DFT results

## ZrHf2B6 in P6/mmm
mBEEF results
volume per atom: 9.8 Å³/atom

## LaNaOTe in P4/nmm
DFT (r2SCAN) results
ΔE_f: -2.40 eV per atom

## RbKCaSnO4 in P2/m, monoclinic, +3% equibiaxial strain in (001)
r2SCAN+rVV10+SOC results
volume per atom: 15.8 Å³/atom

## B5P3AsSb in R3m, rhombohedral
GW (G0W0@r2SCAN) results
calculated band gap E_g: 0.78 eV

## LiRhIn2 in Fm-3m, cubic
DFT (LDA) results
near-Fermi-level density of states (DOS, window half-width ≈ 0.2 eV): 0.377 states/eV per atom
average Fermi velocity: 8.865 10⁵ m/s

## BaZrO3 in I4/mcm, tetragonal, -3% equibiaxial strain in (001)
hybrid DFT (HSE06) results
calculated minimum direct energy gap: 5.072 eV
measured: unstrained BaZrO3 (cubic perovskite, Pm-3m): smallest direct gap 5.3 eV (Γ-Γ)

## Ti3WPd2 in Cmmm, orthorhombic, at p = 1.5 GPa
hybrid DFT (HSE06) results
lowest Γ-point phonon frequency excluding acoustic modes (imaginary reported as negative): 86.42 1/cm

## CrRh in Pmma, orthorhombic
BLYP results
near-Fermi-level density of states (DOS, window half-width ≈ 0.2 eV): 1.169 states/eV per atom
average Fermi velocity: 3.159 10⁵ m/s

## downeyite (SeO2)
r2SCAN+D3(BJ) results
volume per atom: 14.7 Å³/atom
measured: volume 14.65 Å³/atom (173 K, diffraction)

## BeCd3ZnTe5 in R3m, rhombohedral
hybrid DFT (HSE06) results
calculated band gap E_g: 1.78 eV

## Ca3Ru2Au in P4/mmm, tetragonal
DFT-PBEsol results
volume per atom: 20.9 Å³/atom

## Ge2C3 in R3m, rhombohedral
DFT (r2SCAN) results
volumetric mass density: 5.569 g cm⁻³
avg. NN distance r_NN: 1.852 Å
length of lattice vector a: 3.129 Å
c-axis lattice parameter: 38.25 Å
average distance from the C site to its 4 nearest neighbors: 1.897 Å

## Pb2HfGeN4 in Cm, monoclinic
hybrid DFT (HSE06) results
m_e*: 0.50 m0

## BaMoF6 in R-3m, rhombohedral
WC results
lowest Γ-point phonon frequency excluding acoustic modes (imaginary reported as negative): -55.82 1/cm

## Ru4Zr3Ge in Im-3m, cubic
DFT (r2SCAN) results
near-Fermi-level density of states (DOS, window half-width ≈ 0.4 eV): 0.200 states/eV per atom
maximum zone-centre phonon frequency ω_max of the modelled cell: 254.7 1/cm
mixing enthalpy with respect to Pm-3m RuGe and Pm-3m RuZr: -66.73 meV atom⁻¹

## Li2LaGaO4 in I-42m, tetragonal, at the lattice parameters of Li2LaAlO4
HSEsol results
calculated minimum direct energy gap: 6.196 eV

## SnPt3S8 in C2/m
r2SCAN+D3(BJ) results
remark: doubtful
hole effective mass (harmonic mean over directions): 1.435 m0

## MgZn6Se5Te2 in R3m, rhombohedral
vdW-DF-cx results
ΔE_f: -0.56 eV per atom

## Sr3ZnIn2 in P4/mmm, tetragonal, at the lattice parameters of Sr3MgIn2
DFT-PBEsol results
calculated band gap E_g: 0.00 eV

## Ti3AgN in P63/mmc, hexagonal
DFT (r2SCAN) results
volumetric mass density: 6.202 g cm⁻³
avg. NN distance r_NN: 2.225 Å
length of lattice vector a: 5.754 Å
c-axis lattice parameter: 4.959 Å
average distance from the Ag site to its 12 nearest neighbors: 2.934 Å

## LaNiRuSn2 in I-4m2, tetragonal
DFT-PBEsol results
remark: without LO-TO splitting
highest optical phonon frequency at Γ: 247 1/cm

## MoCo3 in Pmmn, orthorhombic
DFT-PBEsol results
volumetric mass density: 10.16 g cm⁻³
avg. NN distance r_NN: 2.472 Å
length of lattice vector a: 4.026 Å
lattice constant b: 5.043 Å
c-axis lattice parameter: 4.393 Å
average distance from the Co site to its 12 nearest neighbors: 2.505 Å

## Na2Ti2O5 in C2/m, monoclinic
SevenNet-0 (machine-learned potential) results
ΔE_f: -2.68 eV per atom
measured: Na2Ti2O5 (phase not stated): formation enthalpy -2539.7 kJ/mol (298 K)

## TiAgB in Cmcm, -1.2% biaxial strain in the (100) plane
DFT-PBEsol results
volume per atom: 12.1 Å³/atom